DFT results

B2 CoFe (Pm-3m, No. 221) was studied in DFT-LDA, where its elastic stiffness coefficient c12 equals 213.8 GPa, its elastic stiffness coefficient c44 equals 150.7 GPa, its max. atomic spin moment ms equals 2.532 μB, its VRH Poisson's ratio equals 0.323, its polycrystalline longitudinal sound velocity equals 6.525 km/s and its polycrystalline transverse sound velocity equals 3.337 km/s. Experimentally, CoFe (Pm-3m) has an ordered moment of 2.9 μB (for Fe, ordered alloy, neutron diffraction and magnetometer).

γ-nickel was studied in DFT-LDA, where its elastic stiffness coefficient c12 equals 212.7 GPa, its elastic stiffness coefficient c44 equals 159.4 GPa, its max. atomic spin moment ms equals 0.573 μB, its VRH Poisson's ratio equals 0.309, its polycrystalline longitudinal sound velocity equals 6.460 km/s and its polycrystalline transverse sound velocity equals 3.394 km/s. Experiment gives it a C12 of 154.9 GPa (fcc, 298 K), a C44 of 124.7 GPa (fcc), an ordered moment of 0.62 μB (for Ni, neutron scattering), a Poisson's ratio of 0.3 (fcc), a longitudinal speed of sound of 5.63 km/s (293 K, isotropic solid) and a transverse speed of sound of 2.98 km/s (polycrystal, ultrasonic).

Within revPBE, fcc cobalt is found to have an elastic stiffness coefficient c12 of 159.3 GPa, an elastic stiffness coefficient c44 of 135.7 GPa, a max. atomic spin moment ms of 1.672 μB, a VRH Poisson's ratio of 0.292, a polycrystalline longitudinal sound velocity of 6.047 km/s and a polycrystalline transverse sound velocity of 3.277 km/s. Measurements on Co (Fm-3m) find a C12 of 160 GPa (298 K), a C44 of 92 GPa (298 K) and a Poisson's ratio of 0.337 (β (fcc), 298 K). Measurements on Co (P63/mmc) find a longitudinal speed of sound of 5.73 km/s (polycrystal) and a transverse speed of sound of 3000 m/s. Measurements on Co (cubic close-packed (fcc), nanocrystalline, Fm-3m) find an ordered moment of 1.8 μB (film, 21.6 nm, for Co, 300 K, SQUID magnetometry).

Within DFT (PBE), fcc iron (Fm-3m, No. 225) (remark: not the ground state) is found to have an elastic stiffness coefficient c12 of 147.5 GPa, an elastic stiffness coefficient c44 of 192.4 GPa and a max. atomic spin moment ms of 1.003 μB. When it is measured, the C12 is 122 GPa (fcc, 1428 K), the C44 is 77 GPa (fcc, 1428 K) and the ordered moment is 0.7 μB (fcc, for Fe, metastable fcc phase).

Fe3Sb (iron antimonide) (Pm-3m, No. 221) was studied in DFT (PBEsol), where its elastic stiffness coefficient c12 equals 113.7 GPa, its elastic stiffness coefficient c44 equals 77.79 GPa, its max. atomic spin moment ms equals 2.328 μB, its VRH Poisson's ratio equals 0.332, its polycrystalline longitudinal sound velocity equals 4.668 km/s and its polycrystalline transverse sound velocity equals 2.339 km/s.

Within r2SCAN meta-GGA, the Ti-Co-Al compound TiCo2Al (P4/mmm, No. 123) is found to have an elastic stiffness coefficient c12 of 86.89 GPa, an elastic stiffness coefficient c13 of 115.9 GPa, an elastic stiffness coefficient c33 of 283.7 GPa, an elastic stiffness coefficient c44 of 125.2 GPa, a max. atomic spin moment ms of 0.901 μB and a VRH Poisson's ratio of 0.239. When TiCo2Al (Fm-3m) is measured, the ordered moment is 0.35 μB (for Co).

Within DFT (PBEsol), L12 PtNi3 (Pm-3m) (on the lattice of PtCu3) is found to have an elastic stiffness coefficient c12 of 140.7 GPa, an elastic stiffness coefficient c44 of 114.5 GPa, a max. atomic spin moment ms of 0.758 μB, a VRH Poisson's ratio of 0.290, a polycrystalline longitudinal sound velocity of 4.869 km/s and a polycrystalline transverse sound velocity of 2.646 km/s.

Within DFT (PBE), manganese (Mn) (Im-3m, No. 229) (remark: not the ground state) is found to have an elastic stiffness coefficient c12 of 241.8 GPa, an elastic stiffness coefficient c44 of 140.1 GPa and a max. atomic spin moment ms of 0.812 μB. Experimentally, Mn (α, I-43m) has an ordered moment of 1.83 μB (for Mn, site II, noncollinear antiferromagnetic state, Freeman-Watson form factor, neutron diffraction).

Within DFT (PBEsol), Heusler MnCo2Ge is found to have an elastic stiffness coefficient c12 of 183.3 GPa, an elastic stiffness coefficient c44 of 143.7 GPa, a max. atomic spin moment ms of 2.994 μB, a VRH Poisson's ratio of 0.301, a polycrystalline longitudinal sound velocity of 6.354 km/s and a polycrystalline transverse sound velocity of 3.392 km/s. When it is measured, the ordered moment is 3.25 μB (for Mn, XMCD).

Heusler MnNi2Sb (Fm-3m) was studied in r2SCAN meta-GGA, where its elastic stiffness coefficient c12 equals 145.7 GPa, its elastic stiffness coefficient c44 equals 78.37 GPa, its max. atomic spin moment ms equals 3.862 μB and its VRH Poisson's ratio equals 0.408.

Within DFT (PBEsol), L12 Pt3Fe (Pm-3m) (remark: not the ground state) is found to have an elastic stiffness coefficient c12 of 212.0 GPa, an elastic stiffness coefficient c44 of 114.2 GPa, a max. atomic spin moment ms of 3.244 μB, a VRH Poisson's ratio of 0.341, a polycrystalline longitudinal sound velocity of 4.509 km/s and a polycrystalline transverse sound velocity of 2.217 km/s. As measured, it has an ordered moment of 3.3 μB (Cu3Au type, for Fe, 0 K, saturation moment).

Within DFT (PBEsol), the Hf-Co compound HfCo2 (Fd-3m, No. 227) (remark: doubtful) is found to have an elastic stiffness coefficient c12 of 135.0 GPa, a VRH Poisson's ratio of 0.270 and a polycrystalline longitudinal sound velocity of 5.111 km/s.

the Rh-Ni compound Rh2Ni (P-3m1, No. 164) was studied in DFT (PBEsol), where its elastic stiffness coefficient c12 equals 179.7 GPa, its elastic stiffness coefficient c13 equals 147.7 GPa, its elastic stiffness coefficient c33 equals 480.0 GPa, its elastic stiffness coefficient c44 equals 127.5 GPa, its max. atomic spin moment ms equals 0.369 μB and its direction-averaged Drude plasma frequency equals 7.730 eV.

Within DFT (PBEsol), Co3Fe (Pm-3m) is found to have an elastic stiffness coefficient c12 of 186.7 GPa, an elastic stiffness coefficient c44 of 148.7 GPa, a max. atomic spin moment ms of 2.484 μB, a VRH Poisson's ratio of 0.308, a polycrystalline longitudinal sound velocity of 6.202 km/s and a polycrystalline transverse sound velocity of 3.269 km/s.

cubic zirconia was studied in DFT (PBEsol) (remark: doubtful), where its elastic stiffness coefficient c12 equals 107.2 GPa, its VRH Poisson's ratio equals 0.311 and its polycrystalline longitudinal sound velocity equals 7.989 km/s. When it is measured, the C12 is 110 GPa (cubic, single crystal, Y2O3-stabilised, 4-20 wt% Y2O3) and the Poisson's ratio is 0.31 (cubic, 298 K). When ZrO2 (phase not stated) is measured, the longitudinal speed of sound is 7020 m/s (ceramic, sample density 5.70 g/cm3).

the Fe-Pd compound FePd3 (Pm-3m, No. 221) (in the FeCo3 lattice) was studied in DFT (PBE), where its elastic stiffness coefficient c12 equals 524.7 GPa, its elastic stiffness coefficient c44 equals 260.2 GPa, its max. atomic spin moment ms equals 2.876 μB, its VRH Poisson's ratio equals 0.368, its polycrystalline longitudinal sound velocity equals 7.603 km/s and its polycrystalline transverse sound velocity equals 3.476 km/s. Experiment gives unstrained FePd3 (Cu3Au (L1_2) type, ordered, Pm-3m) an ordered moment of 3 μB (for Fe, extrapolated to 0 K, neutron diffraction and magnetization).

Within DFT (PBE), full-Heusler MnCo2Si is found to have an elastic stiffness coefficient c12 of 171.8 GPa, an elastic stiffness coefficient c44 of 144.4 GPa, a max. atomic spin moment ms of 2.986 μB, a VRH Poisson's ratio of 0.286, a polycrystalline longitudinal sound velocity of 6.995 km/s and a polycrystalline transverse sound velocity of 3.827 km/s. Experiment gives MnCo2Si (Fm-3m) an ordered moment of 3.57 μB (Heusler, for Mn).

Within DFT-LDA, the V-Cr-Sn compound VCr2Sn (Fm-3m, No. 225) (remark: doubtful) is found to have an elastic stiffness coefficient c12 of 132.0 GPa, an elastic stiffness coefficient c44 of 86.82 GPa, a max. atomic spin moment ms of 2.076 μB, a VRH Poisson's ratio of 0.304, a polycrystalline longitudinal sound velocity of 5.954 km/s and a polycrystalline transverse sound velocity of 3.161 km/s.

the Pd-Mn compound PdMn2 (P-3m1, No. 164) was studied in DFT (PBE) (remark: not the ground state), where its elastic stiffness coefficient c12 equals 54.78 GPa, its elastic stiffness coefficient c13 equals 37.71 GPa, its elastic stiffness coefficient c33 equals 212.3 GPa, its elastic stiffness coefficient c44 equals 45.12 GPa, its max. atomic spin moment ms equals 3.453 μB and its VRH Poisson's ratio equals 0.262.

Cu3Au-type Pd3Mn was studied in DFT (PBE), where its elastic stiffness coefficient c12 equals 128.6 GPa, its elastic stiffness coefficient c44 equals 83.49 GPa, its max. atomic spin moment ms equals 3.927 μB, its VRH Poisson's ratio equals 0.331, its polycrystalline longitudinal sound velocity equals 4.698 km/s and its polycrystalline transverse sound velocity equals 2.364 km/s. Measurements on Pd3Mn (tetragonal, I4/mmm) find an ordered moment of 4.1 μB (for Mn, 77 K).

Within r2SCAN meta-GGA, the Mn-Co compound MnCo (Pm-3m, No. 221) is found to have an elastic stiffness coefficient c12 of 144.6 GPa, an elastic stiffness coefficient c44 of 136.2 GPa, a max. atomic spin moment ms of 3.084 μB, a VRH Poisson's ratio of 0.264, a polycrystalline longitudinal sound velocity of 6.543 km/s and a polycrystalline transverse sound velocity of 3.707 km/s.

Within DFT (PBEsol), CaFeO2 (calcium iron oxide) (P4/mmm, No. 123) (in the CaCuO2 lattice) is found to have an elastic stiffness coefficient c12 of 89.85 GPa, an elastic stiffness coefficient c13 of 49.01 GPa, an elastic stiffness coefficient c33 of 166.5 GPa, an elastic stiffness coefficient c44 of 57.00 GPa, a max. atomic spin moment ms of 2.728 μB and a VRH Poisson's ratio of 0.224.

Within DFT (PBE), L12 Ni3Fe is found to have an elastic stiffness coefficient c12 of 155.4 GPa, an elastic stiffness coefficient c44 of 132.9 GPa and a max. atomic spin moment ms of 2.899 μB. As measured, it has a C12 of 148 GPa (298 K), a C44 of 123 GPa (rectangular parallelepiped resonance) and an ordered moment of 2.75 μB (for Fe, neutron diffraction).

ZrCrN2 (zirconium chromium nitride) (P4/mmm, No. 123) was studied in DFT (PBE), where its elastic stiffness coefficient c12 equals 132.9 GPa, its elastic stiffness coefficient c13 equals 100.3 GPa, its elastic stiffness coefficient c33 equals 498.4 GPa, its elastic stiffness coefficient c44 equals 116.5 GPa, its max. atomic spin moment ms equals 2.775 μB and its VRH Poisson's ratio equals 0.233.